First-principles data

Crystal; Space group; Case; Theory; Remark; Result; observed
GaAlO₃; Cm, No. 8; uniaxial [001] strain of -0.8%; HSEsol; -; calculated VBM–CBM gap 4.97 eV; GaAlO3 (alloy, R-3c): band gap = 6.45 eV (film, XPS energy-loss onset)
GaAlCO; P6₃mc, No. 186; -; PBEsol; -; calculated minimum vertical band gap 0.705 eV; -
ScInAlN₃; P3m1, No. 156; (0001) in-plane biaxial strain of +1%; PBEsol; without LO-TO splitting; maximum zone-center phonon frequency (no LO-TO splitting) 649 cm-1; -
ordered PbS₀.₇₅Se₀.₂₅; R3̄m, No. 166; -; PW91; -; average volume per atom 28.1 Å³ per atom; -